| Formula | Space group | Case | Functional | Result | expt. |
|---|---|---|---|---|---|
| Al₂B₂O₇Pb | R32 | - | r²SCAN+rVV10 | hole mass (harmonic mean over directions) 2.913 m_e | - |
| Cu3Au-type HfRh₃ | - | under an applied pressure of 15 GPa | PBEsol | density of states within about 0.2 eV of the Fermi level 0.782 states/eV per atom; mean Fermi velocity 4.736 10⁵ m/s; melting point 2851 K | HfRh3 (Pm-3m) at ambient pressure: melting point = 2278 K (quoted from Okamoto's review of the experimental Hf-Rh phase diagram) |